Calculated properties

NaBiO3 in R3c, started as R3c
functional: WC
remark: doubtful: it includes the strain energy of another functional's geometry
ΔH<sub>f</sub>: -1.13 eV/atom

Co<sub>3</sub>Pt<sub>2</sub>Ni<sub>3</sub> in Pm, uniaxially strained by +4.5% along [010]
functional: DFT-PBEsol
a-axis length: 4.428 Å
b: 2.697 Å
c lattice constant: 8.256 Å
density ρ: 12.77 g/cm3
average distance from each atom to its closest neighbor: 2.463 Å
smallest first-neighbour distance of cobalt: 2.407 Å

HfNbTi<sub>2</sub>Si<sub>4</sub> in Pmmm, P = 6 GPa
functional: DFT-r2SCAN
volume: 14.9 Å3/atom

Pb<sub>2</sub>STe in Pmm2, (100) biaxial strain, ε = -3%
functional: GLLB-SC
electron effective mass m*: 0.22 m0

SbTaO4 in Cmmm
functional: DFT-PBE
bulk modulus: 150 GPa

Sr<sub>4</sub>Fe<sub>4</sub>O<sub>11</sub> in Cmmm
functional: DFT-r2SCAN
volume: 12.1 Å3/atom
lab value: volume 12.17 Å³/atom (diffraction)

Sn<sub>2</sub>Ge<sub>2</sub>P<sub>2</sub>IBr, atomically thin sheet, strained -0.75% along both in-plane axes
functional: DFT-PBEsol
electron effective mass m*: 0.20 m0

Na3YBr6 in Fm-3m
functional: DFT-r2SCAN
volume: 34.5 Å3/atom

SnH2 in I4/mmm
functional: SevenNet-l3i5 (machine-learned potential)
remark: doubtful
volume: 13.1 Å3/atom

Li<sub>4</sub>SrSe<sub>2</sub>Br<sub>2</sub> in P4/mmm, uniaxially strained by -0.75% along [110]
functional: DFT-PBE
directional harmonic mean hole mass ⟨1/m<sub>h</sub>*⟩⁻¹: 0.862 m0
strain-induced change in total energy: 0.208 meV atom⁻¹
axial stress under uniaxial loading (tensile positive): -0.303 GPa

GeSn<sub>2</sub>N<sub>4</sub> in Pm
functional: GLLB-SC
electron effective mass m*: 0.17 m0

CsScSeTe in Fmmm, cell parameters taken from CsAlSeTe
functional: DFT-PBE
calculated minimum direct energy gap: 1.758 eV